Simulation summary

As measured, Tl2Hg3Se4 (C2/c) has a volume of 27.26 Å³/atom (293 K, diffraction). When Tl2Hg3Se4 (space group C2/c, no. 15) is calculated with LDA, the volume is 26 Å³ per atom.
As measured, AgCd2GaS4 (Pmn21) has a band gap of 2.28 eV (single crystal, 297 K, optical absorption edge). We ran HSE06 on wurtz-stannite AgCd2GaS4 and found that its computed band gap is 2.2 eV.
As measured, TiPd3 (Pm-3m) has a volume of 13.94 Å³/atom (diffraction). When D024 TiPd3 is calculated with SCAN, the volume is 15 Å³ per atom.
When type-a potassium trifluorocuprate(II) is calculated with BEEF-vdW (remark: in its own antiferromagnetic order), the net moment is 0.0 μB per atom.